First-principles data

| crystal | symmetry | case | method | remark | result | lab value |
|---|---|---|---|---|---|---|
| Be3CdZn3Te7 | R3m | - | PBEsol | - | elastic Debye temperature 242.7 K | - |
| aluminum nitride | P4_2/mnm | - | r2SCAN | - | elastic Debye temperature 878.4 K | AlN (wurtzite, P63mc): Debye temperature 950 K (0 K, calorimetric) |
| anti-ReO3 copper nitride | - | (001) in-plane biaxial strain of +2.25% | TASK | - | calculated smallest direct gap 1.018 eV | Cu3N (Pm-3m): smallest direct gap 2.22 eV (film, deposited at N2 flow ratio 0.7, 5.0 Pa, Tauc plot) |
| Li2SrCaBi2 | P-3m1 | - | r2SCAN | - | hole mass (harmonic mean over directions) 0.147 m_e | - |
| anti-K2NiF4-type Ca4Bi2O | - | - | BLYP | - | calculated smallest direct gap 1.206 eV | - |
| In6AlAs7 | I-4m2 | keeping the In6AlP7 lattice | AM05 | - | calculated band gap 0.60 eV | - |
| thallium bismuth sulfide | R3m | - | BEEF-vdW | without LO-TO splitting | highest zone-center phonon 236 cm-1 | - |
| TaPt | Cmcm | (010) in-plane biaxial strain of +1.5% | optB86b-vdW | - | density of states within about 0.2 eV of the Fermi level 0.850 states/eV per atom; mean Fermi velocity 3.289 10⁵ m/s | - |
| Si | Ia-3 | -0.5% biaxial strain in the (111) plane | r2SCAN | - | volume 18.2 Å³/atom | unstrained Si (Ia-3): volume 18.26 Å³/atom (diffraction) |
| Ga2AlIn5N8 | P1 | - | PBEsol | - | volume 13.6 Å³/atom | - |
| K3AlGa2Sb3H3 | Cm | - | r2SCANh | doubtful: it includes the strain energy of another functional's geometry | energy of mixing from KAlSbH and KGaSbH in the R3m structure 1.186 meV/atom | - |
| LiAg2Si | Fm-3m | - | r2SCAN | - | lowest optical phonon at the zone centre (negative if imaginary) 96.32 cm⁻¹ | - |
| Sn3ZnO4 | Amm2 | - | HSE06+D3 | - | calculated band gap 1.35 eV | - |
| KLiCu2Br4 | I222 | [010] axis strained uniaxially by -0.5% | CHGNet 0.3.0 (machine-learned potential) | without LO-TO splitting | highest zone-center phonon 291 cm-1 | - |
| AgCd2AlTe4 | I-42m | - | PBEsol | - | lowest optical phonon at the zone centre (negative if imaginary) 32.90 cm⁻¹ | - |
| AlGaSe5 | I-4 | - | r2SCAN | doubtful | hole mass (harmonic mean over directions) 0.723 m_e | - |
| Mg3Zr2 | R-3m | - | SevenNet-l3i5 (machine-learned potential) | - | volume 23.5 Å³/atom | - |
| BaZnSi | P6_3/mmc | - | optB86b-vdW | - | density of states within about 0.2 eV of the Fermi level 0.295 states/eV per atom | - |
| Rb2YScSe2S2 | P2/m | - | PBEsol | - | hole mass (harmonic mean over directions) 0.435 m_e; shear modulus (Hill average) 27.49 GPa; Young's modulus (Hill average) 68.35 GPa; highest zone-centre vibration of the computed cell 270.2 cm⁻¹; energy of mixing from Rb2YScSe4 and Rb2YScS4 in the P2/m structure 4.791 meV/atom; Poisson's ratio (Hill average) 0.243 | - |
| Ga2TeSH2 | P1 | - | r2SCAN+D3(BJ) | - | electron effective mass 0.33 m_e | - |
| RhAu3 | Pm-3m | - | HSE06 | - | density of states within about 0.4 eV of the Fermi level 0.614 states/eV per atom | - |
| In3AlSbAs3 | Pmm2 | - | HSE06 | - | longitudinal speed of sound in a polycrystal 4.351 km/s; transverse speed of sound in a polycrystal 2.431 km/s; elastic Debye temperature 263.6 K | - |
| ordered Mg0.2Cd0.8O | I4/m | +2% (100) biaxial strain, out-of-plane dimension fixed | HSE06 | - | lowest optical phonon at the zone centre (negative if imaginary) -98.46 cm⁻¹ | - |
| BaCaSnO4 | Cmcm | - | r2SCAN | without LO-TO splitting | highest zone-center phonon 775 cm-1 | - |
| HgAg2SiS4 | I-42m | - | PET-OMAD-S (machine-learned potential) | - | shear modulus (Hill average) 18.82 GPa; Young's modulus (Hill average) 51.51 GPa; elastic constant C11 80.71 GPa; elastic constant C12 56.03 GPa; elastic constant C13 57.79 GPa; elastic constant C33 83.26 GPa | - |
| LaAu5 | F-43m | - | PBEsol | without LO-TO splitting | highest zone-center phonon 216 cm-1 | - |
| Na2Ca2AsP | P-4m2 | - | r2SCAN | - | volume 26.6 Å³/atom | - |
| V2MoTe6 | C2/m | -2.25% [010] uniaxial strain, lateral dimensions fixed | LDA | - | density of states within about 0.2 eV of the Fermi level 0.500 states/eV per atom; energy relative to the unstrained cell 5.171 meV/atom; uniaxial stress, positive in tension -2.870 GPa | - |
| Na2HfBrI5 | I4mm | - | r2SCAN | - | calculated band gap 2.32 eV | - |
| InAl3N4 | R3m | +1.2% biaxial strain in the (0001) plane | HSE06 | - | calculated smallest direct gap 2.519 eV | - |
| NbPtGa | F-43m | - | HSE06 | - | calculated band gap 1.09 eV | - |
| Co2PtPdSi2 | P4mm | - | HSE06 | - | bulk modulus 228 GPa | - |